Computed values

[DFT (r2SCAN)] (30-31) YAu4Zn6 surface in P-6m2: surface energy = 1.01 J/m²
[DFT (r2SCAN)] YRu2P2 in I4/mmm: bulk modulus = 171 GPa
[r2SCANh] FeGaTeO6 in P-31c: calculated band gap = 3.08 eV
[DFT (r2SCAN)] L12 Cu3Al, O interstitial (O(i)): binding energy of one added O atom = 1.17 eV, volume that one added O atom takes up = 10.6 Å³, change of the cell's net moment with one O atom added = 0.00 μB
[DFT (r2SCAN)] Zr4FeZn3 in Im-3m: density = 7.11 g/cm³, energy above competing phases = 55 meV/atom, cohesive energy = 4.20 eV/atom, states at Fermi level = 0.62 per eV per atom
[r2SCAN+rVV10] MgTi3N4 in Pm-3m: volume = 9.4 Å³ per atom
[DFT (r2SCAN)] SrPdTl2 in Cmcm: density = 9.68 g/cm³, energy above competing phases = -27 meV/atom, cohesive energy = 3.00 eV/atom, states at Fermi level = 0.53 per eV per atom
[r2SCAN+rVV10] UC5O6N2H2 in C2/c: volume = 11.9 Å³ per atom; vs expt.: volume 12.28 Å³/atom (298 K, diffraction)
[DFT (r2SCAN)] SrAcIn in P63/mmc: magnetic moment = 0.00 μB per atom
[DFT (PBEsol)] Zr2O in P312, (10-11) surface: surface energy = 2.02 J/m²
[r2SCAN+U+rVV10] Mn3V2O8 in Cmce: formation energy = -2.29 eV per atom
[the study of adsorption in HSE06 (starting from r2SCAN+rVV10's structures)] (1 0 0) rock salt BaS surface in Fm-3m: adsorption energy of H by HSE06 = 1.78 eV
[DFT (r2SCAN)] (10-12) Ti2Mn4Al3 surface in P-3m1: surface energy = 1.90 J/m²
[r2SCAN+U] Li4MnW3O12 in P1: volume = 10.5 Å³ per atom
[r2SCAN+rVV10] cubic Ti2C: formation energy = -0.76 eV per atom
[r2SCAN+rVV10] wadeite-type Rb2HfSi3O9: bulk modulus = 76 GPa